{"formula": "AgCoSc2", "sg": "P4/mmm, tetragonal", "xc": "PET-OMat-S (machine-learned potential)", "remark": "doubtful: it relaxed to a cell whose proportions differ from the given one's by over 8%", "volume per atom [Å3/atom]": 18}
{"formula": "B2Nb4SnTe", "sg": "P-6m2, hexagonal", "xc": "rev-vdW-DF2", "volume per atom [Å3/atom]": 17}
{"formula": "Cd5Mg3Se4Te4", "sg": "R3m", "xc": "MACE-MPA-0 (machine-learned potential)", "volume per atom [Å3/atom]": 32}
{"formula": "tetragonal tungstic oxide", "sg": "P4/ncc, tetragonal", "case": "(001) plane strained biaxially by +1%", "xc": "HISS", "remark": "doubtful", "volume per atom [Å3/atom]": 14, "experiment": "unstrained WO3 (P4/ncc): volume 13.74 Å³/atom (diffraction)"}
{"formula": "ordered ZnS0.8Te0.2", "sg": "P3m1, trigonal", "case": "-3% uniaxial deformation along [1-100]", "xc": "HSE12s", "volume per atom [Å3/atom]": 21}
{"formula": "ordered In0.5Ga0.5S", "sg": "P2_1/m, monoclinic", "case": "(010) plane strained biaxially by +1.6%", "xc": "GGA-PBEsol", "volume per atom [Å3/atom]": 28}
{"formula": "Hf4C2SbTe", "sg": "P-6m2", "xc": "PET-OMat-S (machine-learned potential)", "volume per atom [Å3/atom]": 18}
{"formula": "BrI2", "sg": "P1, triclinic", "xc": "PBEsol+D3(BJ)", "remark": "doubtful: it relaxed to a cell whose proportions differ from the given one's by over 8%", "volume per atom [Å3/atom]": 36}
{"formula": "CSi3", "sg": "Pmn2_1, orthorhombic", "case": "(100) plane strained biaxially by -1%", "xc": "GGA-PBEsol", "volume per atom [Å3/atom]": 14}
{"formula": "As4Mo2TaW", "sg": "Amm2, orthorhombic", "xc": "PET-OMat-S (machine-learned potential)", "volume per atom [Å3/atom]": 17}
{"formula": "AlB2P2As", "sg": "I-4m2", "case": "-1.5% biaxial strain in the (100) plane", "xc": "PET-OMat-S (machine-learned potential)", "volume per atom [Å3/atom]": 15}
{"formula": "C4NbSi2W", "sg": "P3m1, trigonal", "xc": "HSE06", "volume per atom [Å3/atom]": 12}